Ni2CrIn3O6 (C2/m)
functional: DFT-r2SCAN
magnetic moment: 0.42 μB/atom

niobium gallium carbide (R3m)
functional: DFT-r2SCAN
DOS near E_F (about ±0.2 eV): 0.379 states/eV per atom
average v_F: 4.980 10⁵ m/s

boron monoselenide (R-3m), (0001)-plane biaxial strain: +1.6%
functional: rev-vdW-DF2
E(ε) − E(0): 6.633 meV/atom
mean in-plane stress σ_∥ (positive = tensile): 4.011 GPa

Ti3MoN2 (Imm2)
functional: DFT-PBEsol
VRH shear modulus G: 88.51 GPa
E_VRH: 231.8 GPa
direction-averaged Drude plasma frequency: 3.068 eV
direction-averaged ρλ: 14.47 10⁻¹⁶ Ω m²
Poisson's ratio (Voigt–Reuss–Hill average): 0.309
longitudinal wave velocity of the polycrystalline aggregate: 7.264 km s⁻¹

Sn2AlFe4V (R-3m)
functional: DFT-r2SCAN
formation energy: 0.18 eV atom⁻¹

alpha-PbO2-type germanium oxide (Pbcn)
functional: rev-vdW-DF2
V/N: 9.6 Å3/atom
measured: GeO2 (P42/mnm): volume 9.21 Å³/atom (diffraction)

L21 SnPd2Hf
functional: PET-OMat-S (machine-learned potential)
remark: without LO-TO splitting
highest Γ-point phonon frequency: 138 1/cm

ScAgSiSn (Pmmm)
functional: DFT-PBEsol
lowest zone-centre optic mode frequency (negative when imaginary): 39.52 1/cm

Ag2CdSiTe4 (I-42m)
functional: DFT-PBEsol
second-order elastic constant C33: 59.78 GPa
second-order elastic constant C44: 20.78 GPa
Poisson's ratio (Voigt–Reuss–Hill average): 0.359
longitudinal wave velocity of the polycrystalline aggregate: 3.406 km s⁻¹
transverse sound velocity v_t of the polycrystalline aggregate: 1.597 km s⁻¹
Debye temperature derived from elastic moduli: 171.3 K

PbCdSn2Se4 (P2/m)
functional: HISS
V/N: 26.5 Å3/atom

L12 AgPt3, +1.6% strain along [001], no Poisson relaxation
functional: DFT-HSE06
remark: without LO-TO splitting
highest Γ-point phonon frequency: 196 1/cm

SiC (C2/m), -2.4% uniaxial strain along [100]
functional: DFT-r2SCAN
remark: without LO-TO splitting
highest Γ-point phonon frequency: 974 1/cm
measured: unstrained SiC (3-layer polytype, F-43m): highest zone-centre phonon 795 cm⁻¹ (Raman)

Al3Ga2InP6 (Pmm2)
functional: PET-OMAD-S (machine-learned potential)
remark: without LO-TO splitting
highest Γ-point phonon frequency: 440 1/cm

Nb2AlC (R3m)
functional: DFT (LDA)
DOS near E_F (about ±0.2 eV): 0.392 states/eV per atom
average v_F: 4.851 10⁵ m/s

ordered Mg0.25Zn0.75S (C2/m)
functional: DFT-HSE06
calculated direct band gap: 1.622 eV
measured: Mg0.25Zn0.75S (alloy, P63mc): band gap 3.95 eV (film, 300 K, optical transmission)

InZn2PN4 (I-4)
functional: PET-OMAD-S (machine-learned potential)
V/N: 11.5 Å3/atom

PtTeCl2 (P2_1/m)
functional: r2SCAN+rVV10
V/N: 25.3 Å3/atom

Mg5S3Se2 (Cm), +1.2% biaxial strain in the (001) plane
functional: DFT-r2SCAN
longest Mg–X distance (X = first-shell neighbor): 2.584 Å
ε_⊥ (normal to the (001) plane): -1.448 %

niobium subcarbide (P-3m1)
functional: DFT (LDA)
DOS near E_F (about ±0.2 eV): 0.508 states/eV per atom

Sn2ZrS3Se3 (R3)
functional: DFT (LDA)
remark: doubtful: the gap is so narrow that the bands may be inverted
hole effective mass m_h* harmonically averaged over directions: 0.453 m_0

Al7Ag (P4/mmm)
functional: EAM (force field)
remark: without LO-TO splitting
highest Γ-point phonon frequency: 282 1/cm

cadmium metaarsenate (P-31m)
functional: DFT-r2SCAN
remark: without LO-TO splitting
highest Γ-point phonon frequency: 757 1/cm

PtPd2ZrSc2 (Immm)
functional: DFT-HSE06
V/N: 18.7 Å3/atom

K2Ca2I5Br (P1)
functional: RS-DDH+SOC
calculated energy band gap: 6.04 eV